Crystal	Symmetry	Case	experiment	Method	Remark	Result
Li₄BaAs₂	R3̄m	-	-	TPSSh	-	computed bandgap energy 1.1 eV
Co₂Cu	P3̄m1	-	-	DFT (PBEsol)	without LO-TO splitting	maximum zone-center phonon frequency (no LO-TO splitting) 300 1/cm
LiTiPt2	P4/mmm	-	-	hybrid DFT (HSE06)	-	N(E) within ~0.2 eV of EF 0.310 states/eV per atom; mean magnitude of the group velocity on the Fermi surface 7.376 10⁵ m/s
Gd₂C	R3̄m	-	saturation moment per atom 5.2 μB (anti-CdCl2-type layered rhombohedral, single crystal, 2 K, vibrating sample magnetometry)	DFT (r2SCAN)	-	net magnetic moment μ 5.2 μB/atom
Cs2NbBr4I2	I4/mmm	-	-	vdW-DF-C09	doubtful: it includes the strain energy of another functional's geometry	ΔHf -1.7 eV/atom
FeCoC	P2/m	spins up-down-up-down	-	DFT-LDA	-	computed bandgap energy 0.0 eV
MgFe3O4	Pm-3m	spins parallel	-	WC	-	net magnetic moment μ 1.5 μB/atom
FePd₈	I4/mmm	collinear AFM, moments changing sign from one (001) plane to the next	-	DFT (r2SCAN)	-	volume per atom 15 Å³/atom
Li5BiO5	C2/m	-	-	hybrid DFT (HSE06)	-	computed bandgap energy 3.2 eV
Co₃AsO₈	R3̄m	at 20 gigapascals	-	DFT (PBEsol)	-	volume per atom 9 Å³/atom
Sc₃Pd₂Sn₄	P6̄	-	-	DFT (PBEsol)	-	ΔHf -0.7 eV/atom
HfSn2S5Se	Cm	at 1.5 GPa	-	r2SCAN+rVV10	-	orientationally averaged effective hole mass (harmonic average) 0.622 mₑ